Calculated properties

At the r2SCAN level, orthorhombic Sr2Sn (space group Pnma, orthorhombic) shows a net spin moment of 0.00 μB per atom.

At the r²SCAN+U level, orthorhombic Y2Cr3O12 (yttrium chromate(VI)) (space group C222, orthorhombic) shows a calculated lowest direct bandgap of 2.58 eV.

In experiments on CrF2 (P21/c), the ordered moment is 3.6 μB (for Cr, give or take 0.2, at 1.9 K, by neutron diffraction, on a powder). At the r²SCAN+U level, CrF2 (space group P21/c) shows a maximum on-site magnetic moment of 3.12 μB, a magnetisation μ0M of 1.19 T and a ferromagnetic stabilization energy relative to the lowest competing magnetic order of 2 meV per magnetic atom.

According to evGW0 from r²SCAN, rhombohedral SrCa2Br6 (space group R-3, rhombohedral) has a minimum direct band gap (evGW0) of 7.50 eV.

Experimentally, Sc5Si3 (P63/mcm) has a formation enthalpy of -719.1 kJ/mol (solute-solvent drop calorimetry at 1473 K). According to PBE, tetragonal Sc5Si3 (space group I4/mcm, tetragonal) has a ΔHf of -0.71 eV per atom.

At the r2SCAN level, monoclinic Ba2Ca(BO3)2 (space group C2/m, monoclinic) shows a shear modulus of 38 GPa and a Young modulus of 99 GPa.

Experiment gives SiO2 (amorphous, fused quartz) a Young's modulus of 73 GPa. Experiment gives SiO2 (amorphous, vitreous) a shear modulus of 31 GPa (298 K). At the r2SCAN level, orthorhombic SiO2 (silica) (space group Ima2, orthorhombic) shows a shear modulus of 21 GPa and a Young modulus of 50 GPa.

At the r²SCAN+U level, monoclinic Ba3AgGaGeO8 (space group Cm, monoclinic) shows a D_calc of 5.85 g/cc.

At the LDA level, orthorhombic La2GaGe2 (space group Cmcm, orthorhombic) shows a ΔHf of -0.80 eV per atom.

At the PBEsol+U+V (U and V by linear response) level, monoclinic Mg3Mn2VO6 (space group C2, monoclinic) (element: V) shows an Eg (PBEsol+U+V) of 2.01 eV.

When BaSe (Fm-3m) is measured, the formation enthalpy is -89 kcal/mol (298.15 K). At the PBE level, rock-salt barium selenide (space group Fm-3m, cubic) shows a ΔHf of -2.08 eV per atom.

According to r2SCAN, NaCuO2 (space group C2/m) has a ΔHf of -1.16 eV per atom.

According to r2SCAN, monoclinic WON (space group P21/c, monoclinic) has a net spin moment of 0.00 μB per atom.

At the r²SCAN+U level, Li2Fe3O4(AsO4) (space group Imm2) shows a ΔHf of -1.77 eV per atom.

At the PBE level, LiB5S2 (space group I422) shows a volume of 11.7 Å3/atom.

In the lab, Li2CO3 (C2/c) shows a volume of 9.88 Å³/atom (diffraction). According to r2SCAN, orthorhombic Li2CO3 (lithium carbonate) (space group C2221, orthorhombic) has a volume of 9.8 Å3/atom.

At the r2SCAN level, HfZr5Rh3 (space group Fmmm) shows a volume of 19.8 Å3/atom.

At the r2SCAN level, monoclinic ScUO4 (space group P2/c, monoclinic) shows a D_calc of 7.47 g/cc, a formation energy ΔEcp relative to the most competing phases of -9 meV atom⁻¹ and a cohesive energy Ec of 7.15 eV per atom.

In experiments on NaBeAs (Ni2In type, P63/mmc), the density is 3.16 g/cm³ (directly measured density). According to r²SCAN+rVV10, hexagonal NaBeAs (space group P-6m2, hexagonal) has a D_calc of 3.15 g/cc, a formation energy ΔEcp relative to the most competing phases of 25 meV atom⁻¹ and a cohesive energy Ec of 3.19 eV per atom.

As measured, VSi2 (P6222) has a volume of 12.82 Å³/atom (diffraction). At the PBE level, C40 vanadium disilicide shows a volume of 12.8 Å3/atom.

According to r²SCAN+U+rVV10, rhombohedral LiCd9Ti4Cl26 (space group R3, rhombohedral) (remark: the magnetic order is undecided) has a net spin moment of 0.11 μB per atom.

At the PBE level, rhombohedral Sn2Sb4Te5 (space group R-3m, rhombohedral) shows a D_calc of 6.24 g/cc, a formation energy ΔEcp relative to the most competing phases of 6 meV atom⁻¹, a cohesive energy Ec of 2.81 eV per atom and a density of states at the Fermi level of 0.028 per eV per atom.

At the PBE level, tetragonal BaPdZnAs2 (space group I4/mmm, tetragonal) shows a net spin moment of 0.00 μB per atom.

At the PBE+U level, monoclinic MnTeO4 (space group P21/c, monoclinic) shows a volume of 12.4 Å3/atom.